Simulation summary

According to SG4, CsY₂TlSe₄ in P-6m2 has a theoretical energy band gap of 1.33 eV.

At the MACE-MPA-0 (machine-learned potential) level, Yb2Eu2Bi2O in I4/mmm (+3% biaxial strain in the (001) plane) shows an elastic strain energy of 17.71 meV atom⁻¹ and a mean in-plane stress (negative in compression) of 3.146 GPa.

At the HLE17 level, BP (boron monophosphide) in P6₃/mmc (+1.5% biaxial (0001) strain at constant perpendicular cell length) shows a reciprocal of the direction-averaged inverse hole effective mass of 0.563 m0.

According to PET-OMat-S (machine-learned potential), Sr₂FeCuP₂ in P-6m2 (remark: not the ground state; without LO-TO splitting) has a highest phonon wavenumber at q = 0 (without LO–TO splitting) of 293 cm^-1.

According to DFT (r2SCAN), CaNb₂O₆ (calcium metaniobate) in P4/mmm has a mean atomic volume of 13.4 Å³ per atom. Experiment gives CaNb2O6 (Pbcn) a volume of 12.41 Å³/atom (diffraction).

At the SevenNet-0 (machine-learned potential) level, Mg₂YSbO₆ in R3 shows a ΔHf of -2.54 eV per atom.

According to hybrid DFT (HSE06), VSn₃Se₅Te₃ in P3m1 has a net magnetization of 0.14 Bohr magnetons per atom.

At the DFT (PBEsol) level, PbCdTe₂ in P3m1 (remark: doubtful) shows a reciprocal of the direction-averaged inverse hole effective mass of 0.429 m0.

According to DFT (r2SCAN), ZrTi₆C₂N₅ in Cm has a mean atomic volume of 10.1 Å³ per atom.

According to DFT (r2SCAN), VPd₇ in I4/mmm (biaxial ε∥ = +2%, (110) plane) has an elastic strain energy of 11.84 meV atom⁻¹ and a mean in-plane stress (negative in compression) of 6.237 GPa.

At the r²SCAN0 level, Al₂Se₃S₂ in Cm (uniaxial ε_[010] = +2%, ε⊥ = 0) shows a theoretical energy band gap of 3.65 eV.

According to DFT (LDA), BaNi₄InO₇ in F-43m (parallel magnetic moments) (remark: doubtful) has a mean atomic volume of 12.0 Å³ per atom.